Computed values

Q: What does r²SCAN+D3(BJ) give for Pd1 Ti4 Zn1 (P4/mmm)?
A: The mean atomic volume is 15.6 Å^3/atom.

Q: What does r²SCAN+D3(BJ) give for ordered GaTe0.5S0.5 (P-3m1)?
A: The mean atomic volume is 25.7 Å^3/atom.

Task: estimate the PET-OMAD-S (machine-learned potential) result for PdAu3 (P63/mmc).
Answer: mean atomic volume 16.3 Å^3/atom

Q: What does PBEsol give for CaAgGe2 (P21/m)?
A: The mean atomic volume is 20.7 Å^3/atom.

Q: What does PBEsol give for Ir1 P1 Ti1 (P-62m)?
A: The mean atomic volume is 13.7 Å^3/atom.

Task: estimate the MACE-MPA-0 (machine-learned potential) result for ordered In0.5Ga0.5LuO3 (C2/m).
Answer: mean atomic volume 11.5 Å^3/atom

Task: estimate the r2SCAN result for Ag3 Hf3 Hg1 Mg2 Ti3 (Cmm2).
Answer: mean atomic volume 19.1 Å^3/atom

Task: estimate the PET-OMat-S (machine-learned potential) result for Cd1 Te3 Zn2 (Cmc2_1).
Answer: mean atomic volume 31.6 Å^3/atom

Task: estimate the r2SCAN result for ordered InP0.5As0.5 (Pca2_1).
Answer: mean atomic volume 24.8 Å^3/atom

Q: What does r2SCAN give for Zn2ZrTi3O10 (Cm)?
A: The mean atomic volume is 12.0 Å^3/atom.

Q: What does r²SCAN+D3(BJ)-ATM give for Au1 Cs3 Ge4 (Pmmn)?
A: The mean atomic volume is 36.0 Å^3/atom.
As measured, it has a volume of 35.69 Å³/atom (diffraction).

Task: estimate the r²SCAN+SOC result for Au2Bi3 (P63/mmc).
Answer: mean atomic volume 27.6 Å^3/atom

Q: What does r²SCAN+D3(BJ) give for In2TeS4 (C2/m)?
A: The mean atomic volume is 25.9 Å^3/atom.

Task: estimate the PBEsol result for TaCuZn2 (Cmmm).
Answer: mean atomic volume 13.9 Å^3/atom

Q: What does PBEsol give for Co2 Pd1 Pt1 Si2 (P-4m2)?
A: The mean atomic volume is 13.5 Å^3/atom.

Q: What does PET-OMAD-S (machine-learned potential) give for C4 Mo3 Nb1 (Fmm2)?
A: The mean atomic volume is 10.4 Å^3/atom.

Task: estimate the PET-OMat-S (machine-learned potential) result for Zn4SnGeSi2As8 (P1).
Answer: mean atomic volume 23.8 Å^3/atom

Q: What does HSE06 give for ordered In0.5Al0.5As0.5Sb0.5 (P3m1)?
A: The mean atomic volume is 28.8 Å^3/atom.

Task: estimate the r2SCAN result for trinickel boride (I-42m).
Answer: mean atomic volume 9.1 Å^3/atom
As measured, Ni3B (Pnma) has a volume of 9.48 Å³/atom (293 K, diffraction).

Q: What does optB86b-vdW give for As1 Au2 K1 O4 (I-42m)?
A: The mean atomic volume is 15.4 Å^3/atom.

Q: What does PBEsol give for Ca1 In2 Pd4 (I4/mcm)?
A: The mean atomic volume is 19.3 Å^3/atom.

Q: What does r²SCAN+D3(BJ)-ATM give for imiterite (Ag2HgS2)?
A: The mean atomic volume is 20.4 Å^3/atom.
Experiment gives Ag2HgS2 (P21/c) a volume of 20.34 Å³/atom (diffraction).

Task: estimate the r2SCAN result for ordered SrAl0.5Ga0.5P2O8 (C2/m).
Answer: mean atomic volume 12.5 Å^3/atom

Task: estimate the PBEsol result for Y5ScIn2N2 (I4/mmm).
Answer: mean atomic volume 20.8 Å^3/atom